{"compound": "Bi3Sb2Te", "space_group": "#164", "method": "DFT (LDA)", "average volume per atom [Å^3/atom]": 31.2}
{"compound": "AgAuAl2O4", "space_group": "P-6m2", "system": "+1% uniaxial strain along [0001]", "method": "DFT-r2SCAN", "average volume per atom [Å^3/atom]": 11.1}
{"compound": "rutile germanium(IV) oxide", "method": "SG4", "average volume per atom [Å^3/atom]": 9.4, "expt.": "volume = 9.20 Å³/atom (diffraction)"}
{"compound": "GaAl3S4Te2", "space_group": "#8", "method": "SevenNet-0 (machine-learned potential)", "average volume per atom [Å^3/atom]": 25.9}